First-principles data

formula & symmetry & system & theory & calculated smallest valence-to-conduction band gap at the same k-point [eV] & lab value \\
\hline
Ta2O5 & Cmmm & - & SCAN & 3.234 & Ta2O5 (Amm2): band gap = 4.0 eV (powder, diffuse reflectance) \\
tetragonal ordered PbZr0.5Ti0.5O3 & No. 123 & - & PBEsol0 & 3.541 & - \\
AlInGa2O6 & R3 & - & PBEsol0 & 5.295 & - \\
cubic ordered Mg0.75Zn0.25Te & No. 215 & under biaxial strain of -1% in the (111) plane & TPSS & 2.055 & - \\
rhombohedral barium tin fluoride (BaSnF6) & No. 148 & - & PBEsol+D3 & 5.529 & - \\
CsCl-type TlBr & No. 221 & - & rev-vdW-DF2 & 1.808 & smallest direct gap = 3.05 eV (optical) \\
CuAu-ordered Al0.5In0.5As & No. 115 & under biaxial strain of -1.2% in the (001) plane & HSE06@PBE & 1.430 & - \\
HfSn3S8 & R-3m & - & B3LYP & 1.998 & - \\
cubic magnesium oxide (MgO) & No. 225 & under biaxial strain of -1.6% in the (111) plane & DFT-PBEsol & 4.802 & unstrained MgO (rock-salt, Fm-3m): band gap = 7.8 eV (approximate) \\
cubic BaZrO3 & No. 221 & under 8 GPa pressure, Pm-3m starting geometry & HSE06@PBE & 5.341 & BaZrO3 (cubic perovskite, Pm-3m) at ambient pressure: smallest direct gap = 4.89 eV (UV-visible transmittance) \\
monoclinic Ti2N2O & No. 9 & - & GLLB-SC & 2.840 & - \\
cubic K2Sn2O3 & - & under biaxial strain of +1.6% in the (111) plane & HSE06@PBE & 1.893 & - \\